HSE06@PBE predicts that ZnCdMg2O4 in #156 (biaxial ε_∥ = -1%, (11-20) plane) has a calculated band gap of 2.41 eV.

LDA (VWN) gives NiNbSi in #216 (-2.25% biaxial strain in (111), no Poisson relaxation) a calculated band gap of 0.00 eV.

PBE+D3(BJ) predicts that ordered PtS0.5Se1.5 in #10 (-4.5% [010] uniaxial strain, lateral dimensions fixed) has a calculated band gap of 0.00 eV.

HSE06@PBE predicts that ZrSi2O6 in #5 (ε_[100] = -1%, uniaxial) has a calculated band gap of 6.87 eV.

HSE06@PBE gives KNbO3 in P4mm a calculated band gap of 3.48 eV.

HSE06@PBE predicts that InGaAl2N4 in P-42m (+1% uniaxial strain along [100]) has a calculated band gap of 2.88 eV.

WC predicts that Al7P3As2Sb2 in #160 (biaxial ε_∥ = -3%, (0001) plane) has a calculated band gap of 0.00 eV.

PBE gives Hf2SrBaO6 in #121 (+2% biaxial strain in (110), no Poisson relaxation) a calculated band gap of 3.79 eV.

rSCAN predicts that AuAg3In3Ga in Amm2 (-3% biaxial strain in the (010) plane, other dimensions held) has a calculated band gap of 0.00 eV.

HSE06@PBE gives ordered W0.75Mo0.25O3 in #8 (pressure: 2.5 GPa) a calculated band gap of 2.76 eV.

HSE06@PBE gives a 2D slab of SnSb2Te4 (+3% in-plane biaxial strain) (remark: doubtful: the k-points may have missed a band edge, or a crossing of bands) a calculated band gap of 0.74 eV.

PBEsol gives AlGa2InO6 in #146 (R3-type order, 50% pairs of dissimilar atoms) a calculated band gap of 2.27 eV.

rev-vdW-DF2 gives Sn2PbO3 in #129 (ε_[001] = +0.75%, uniaxial) a calculated band gap of 0.47 eV.

r2SCAN predicts that Ti2Ni2GeSi3 in Pm (+1% biaxial strain in the (001) plane) has a calculated band gap of 0.00 eV.

PBE gives NbFeCa2O6 in #38 a calculated band gap of 0.00 eV.

HSE06@PBE predicts that 1T-SnS2 has a calculated band gap of 2.04 eV. Measurements on SnS2 (P-3m1) find a band gap of 2.25 eV (2H polytype, hexagonal layered, single crystal, 300 K, FTIR optical absorption).